Simulation summary

rocksalt ScN, external pressure of 3 GPa by DFT-PBEsol -> atomic volume 11.0 Å³ per atom [observed: ScN (Fm-3m) at ambient pressure: volume = 11.46 Å³/atom (diffraction)]
SrGaGeH in #156, under biaxial strain of +2% in the (0001) plane by DFT-PBEsol -> atomic volume 19.0 Å³ per atom
zincblende ZnS in #216 by DFT-PBE -> atomic volume 20.2 Å³ per atom [observed: volume = 19.09 Å³/atom (diffraction)]
L12 TiRh3 by PET-OMat-S (machine-learned potential) -> atomic volume 14.2 Å³ per atom [observed: volume = 13.96 Å³/atom (diffraction)]